Computed values

Q: What does HSE06+D3 give for Au₂Ga₂Se₃S (space group Pm, No. 6) (using the Au₂Al₂Se₃S cell parameters)?
A: The calculated band-gap energy is 1.70 eV.

Measurements on unstrained Al5C3N (alloy, P63/mmc) find a band gap of 2.2 eV.
Q: What does MVS give for Al₅C₃N (space group P6₃mc, No. 186) (-3% (101̄0) biaxial strain)?
A: The calculated band-gap energy is 0.79 eV.

Q: What does HSE06+D3(BJ) give for WMo₂S₅Te (space group Cm, No. 8)?
A: The calculated band-gap energy is 1.19 eV.

Task: estimate the HISS result for PtTeCl₂ (space group P1̄, No. 2).
Answer: calculated band-gap energy 1.86 eV

Task: estimate the AM05 result for Ge4C (space group R3m) (+3% biaxial strain in the (0001) plane).
Answer: calculated band-gap energy 0.00 eV

Task: estimate the DFT-HSE06 result for Co7In (space group Fm-3m) (on the lattice of Rh7In).
Answer: calculated band-gap energy 0.00 eV

Q: What does LDA (VWN) give for InRh2NiC (space group P4/mmm)?
A: The calculated band-gap energy is 0.00 eV.

Q: What does MS-B86bl give for Hg₂SnGeAs₂P₂ (space group C2, No. 5)?
A: The calculated band-gap energy is 0.00 eV.

In experiments on unstrained BaSi2 (orthorhombic BaSi2 type, Pnma), the band gap is 1.3 eV (300 K, indirect).
Task: estimate the DFT-PBEsol result for BaSi₂ (barium silicide) (space group P6/mmm, No. 191) (ε_[112̄0] = -0.5%, uniaxial).
Answer: calculated band-gap energy 0.00 eV

Task: estimate the DFT-PBEsol result for NbMn4Cd (space group F-43m).
Answer: calculated band-gap energy 0.00 eV

In experiments on unstrained AlN (2H, P63mc), the band gap is 6.2 eV (direct).
Task: estimate the DFT-HSE06 result for AlN (space group R3m) (+0.8% uniaxial strain along [0001]).
Answer: calculated band-gap energy 5.18 eV

Task: estimate the HSE12s result for the Sr-Ca-Ga compound SrCa₂Ga (space group P4/mmm, No. 123).
Answer: calculated band-gap energy 0.00 eV

Experimentally, unstrained MgSe (zinc blende, F-43m) has a band gap of 4.05 eV (300 K).
Q: What does r²SCAN+D3(BJ) give for zincblende MgSe (space group F4̄3m, No. 216) (-1.5% (001) biaxial strain)?
A: The calculated band-gap energy is 3.42 eV.

Q: What does DFT-HSE06 give for Lu₂In₃Ga₃N₈ (lutetium indium gallium nitride) (space group P3m1, No. 156)?
A: The calculated band-gap energy is 1.59 eV.

Q: What does mBEEF give for SO2 (space group P1)?
A: The calculated band-gap energy is 3.32 eV.

Task: estimate the DFT-HSE06 result for YAgP (space group P-6m2).
Answer: calculated band-gap energy 0.00 eV